Calculated properties

formula & symmetry & system & theory & remark & result & measured \\
\hline
Mg6IrZn & I4/mmm & Cu substituting for Zn, 1 in 9 & r²SCAN+rVV10+SOC & doubtful: it includes the strain energy of another functional's geometry & energy of substitution 0.02 eV & - \\
BiAs3S6 & P21/m & isolated sheet, thickness 1 layer & rVV10 & - & E_f -0.20 eV/atom & - \\
GaCu2Mn(110) slab & Fm-3m & 6.2 Å thick film & DFT (PBEsol) & - & surface energy 1.59 J m⁻² & - \\
Zn2AuMg(100) slab & I4/mmm & 4.0 Å thick film & HSE06 hybrid DFT & doubtful: it includes the strain energy of another functional's geometry & surface energy 0.90 J m⁻² & - \\
h-GaTe & - & - & HSE06+D3(BJ) & - & theoretical largest E_g near the Fermi energy 0.600 eV; theoretical occupied-unoccupied gap 0.600 eV & GaTe (P63/mmc): smallest direct gap = 1.45 eV (film, optical transmission) \\
AlAg3(11-20) slab & P-6m2 & 8.7 Å thick film & DFT (PBEsol) & - & surface energy 1.22 J m⁻² & - \\
L12 Mg3In & Pm-3m & - & r²SCAN-L & - & volume 21.9 A^3/atom & - \\
SnInAg3AuNi6 & P3m1 & - & HSE06 hybrid DFT & - & D(E) averaged from about 0.4 eV below to about 0.4 eV above E_F 0.457 states/eV per atom; highest phonon frequency at q = 0 for the cell used in the calculation 294.6 cm^-1 & - \\
Zn2SiO4 & I-42d & In substituting for Zn, 1 in 12 & HSE06 hybrid DFT & doubtful: it includes the strain energy of another functional's geometry & energy of substitution 2.25 eV & - \\
Pd3PtCa2Si4 & C222 & - & DFT (PBEsol) & - & D(E) averaged from about 0.4 eV below to about 0.4 eV above E_F 0.438 states/eV per atom & - \\
AlGaLa & P63/mmc & In_Al, 1-in-8 replacement & DFT (PBEsol) & - & D(E) averaged from about 0.4 eV below to about 0.4 eV above E_F 0.681 states/eV per atom & - \\
ordered In0.25Ga0.75As0.5Sb0.5 & C2 & Ti_In, 1-in-4 replacement & HSE06 hybrid DFT & - & theoretical largest E_g near the Fermi energy 0.991 eV; theoretical occupied-unoccupied gap 0.991 eV; total spin magnetic moment of the cell 1 μB; maximum spin magnetic moment on a single atom 0.918 μB & - \\